Calculated properties

With MACE-MPA-0 (machine-learned potential), we obtain for Ti3MoCN3 (space group Amm2) (-1% biaxial strain in the (001) plane) a V/N of 9.6 Å3/atom.

Calculations on RhFe4 (space group R-3m, rhombohedral) with DFT (PBEsol) (remark: doubtful) yield a V/N of 12.0 Å3/atom.

With r2SCAN+D4, we obtain for K5RbS6 (space group Amm2, orthorhombic) (-4.5% biaxial strain in the (100) plane) a V/N of 29.5 Å3/atom.

Calculations on 4H-germanium (space group P63/mmc, hexagonal) (+0.75% biaxial strain in the (0001) plane) with Tersoff (force field) yield a V/N of 22.9 Å3/atom. In experiments on unstrained Ge (Fd-3m), the volume is 22.63 Å³/atom (diffraction).

Calculations on Ag6InSn (space group Pmm2, orthorhombic) with r2SCAN meta-GGA yield a V/N of 19.2 Å3/atom.

Calculations on V3B4 (space group Immm) (+0.8% biaxial strain in the (001) plane) with optB88-vdW yield a V/N of 8.7 Å3/atom. As measured, unstrained V3B4 (Immm) has a volume of 8.62 Å³/atom (295 K, diffraction).

With vdW-DF-C09, we obtain for MnHg2Ga2 (space group Fmmm, orthorhombic) (remark: not the ground state) a V/N of 19.5 Å3/atom.

Calculations on TaIrO4 (space group P21/c, monoclinic) (at 10 GPa) with r2SCAN+D3(BJ)-ATM yield a V/N of 9.9 Å3/atom.

With DFT (PBE), we obtain for InAl2BN4 (space group Cm, monoclinic) a V/N of 10.6 Å3/atom.

Calculations on ordered BaZr0.5Ti0.5O3 (space group Fm-3m, cubic) (+1% biaxial strain in the (001) plane) with PET-OMat-S (machine-learned potential) yield a V/N of 14.3 Å3/atom.

Calculations on MgBr2 (space group R-3m) with PBE+D3(BJ) yield a V/N of 26.4 Å3/atom.

With revPBE, we obtain for CuBiTeSe (space group Pmc21, orthorhombic) (+2% biaxial strain in the (100) plane) a V/N of 32.0 Å3/atom.

Calculations on ordered ScIn0.5Al0.5O3 (space group P-6m2, hexagonal) with SevenNet-0 (machine-learned potential) yield a V/N of 12.0 Å3/atom.

With MACE-MPA-0 (machine-learned potential), we obtain for tetragonal barium titanate (space group P4mm, tetragonal) a V/N of 13.4 Å3/atom. Experiment gives BaTiO3 (P4mm) a volume of 12.86 Å³/atom (diffraction).

Calculations on CdAuP3 (space group C2/m, monoclinic) (-2% biaxial strain in the (010) plane) with SevenNet-0 (machine-learned potential) yield a V/N of 20.1 Å3/atom.

Calculations on TiTa5Al2C4 (space group P3m1, trigonal) (-0.8% uniaxial strain along [11-20]) with PET-MAD-S 1.6 (machine-learned potential) yield a V/N of 13.1 Å3/atom.